Calculated properties

1. BiAsS$_3$ in Pnma: r2SCAN+rVV10 (remark: without LO-TO splitting) highest optical phonon frequency at Γ 366 cm⁻¹
2. pyrochlore Y$_2$Mn$_2$O$_7$: r2SCAN meta-GGA (remark: without LO-TO splitting) highest optical phonon frequency at Γ 712 cm⁻¹ [observed: highest zone-centre phonon = 591 cm⁻¹ (powder, Raman)]
3. Rb$_2$Ti$_4$O$_9$ in C2/m: r2SCAN meta-GGA (remark: without LO-TO splitting) highest optical phonon frequency at Γ 914 cm⁻¹
4. HfMo$_2$O$_8$ in C2/m: r2SCAN+rVV10 (remark: without LO-TO splitting) highest optical phonon frequency at Γ 1000 cm⁻¹
5. Ca$_2$V$_3$O$_8$ in C2/m: HSE06 hybrid DFT (remark: without LO-TO splitting) highest optical phonon frequency at Γ 743 cm⁻¹
6. Y$_3$ScO$_6$ in Ia-3: r2SCAN meta-GGA (remark: without LO-TO splitting) highest optical phonon frequency at Γ 605 cm⁻¹
7. Bi$_4$Ta$_2$O$_{11}$ in P-1: r2SCAN meta-GGA (remark: without LO-TO splitting) highest optical phonon frequency at Γ 902 cm⁻¹
8. Ca$_3$SbBO$_3$ in P6$_3$/mmc: r2SCAN meta-GGA (remark: without LO-TO splitting) highest optical phonon frequency at Γ 1274 cm⁻¹
9. Ba2ZnO3 in C2/c: r2SCAN meta-GGA (remark: without LO-TO splitting) highest optical phonon frequency at Γ 607 cm⁻¹
10. scheelite-type BaMoO$_4$: r2SCAN meta-GGA (remark: without LO-TO splitting) highest optical phonon frequency at Γ 905 cm⁻¹ [observed: highest zone-centre phonon = 892 cm⁻¹ (spontaneous Raman)]
11. BaSnO$_3$ in C2/c: r2SCAN meta-GGA (remark: without LO-TO splitting) highest optical phonon frequency at Γ 760 cm⁻¹ [observed: BaSnO3 (cubic perovskite, Pm-3m): highest zone-centre phonon = 723 cm⁻¹ (single crystal, LO3 mode, flux-grown, far-IR spectroscopy)]
12. BiMg$_2$VO$_6$ in Cmcm: HSE06 hybrid DFT (remark: without LO-TO splitting) highest optical phonon frequency at Γ 980 cm⁻¹
13. Sr2P2O7 in P-1: HSE06 hybrid DFT (remark: without LO-TO splitting) highest optical phonon frequency at Γ 1195 cm⁻¹
14. SrCu2GeS4 in P3221: r2SCAN meta-GGA (remark: without LO-TO splitting) highest optical phonon frequency at Γ 401 cm⁻¹
15. Ca$_3$Mo$_2$O$_7$ in Cmc2$_1$: r2SCAN meta-GGA (remark: without LO-TO splitting) highest optical phonon frequency at Γ 690 cm⁻¹
16. Al$_4$GeO$_8$ in C2/m: HSE06 hybrid DFT (remark: without LO-TO splitting) highest optical phonon frequency at Γ 917 cm⁻¹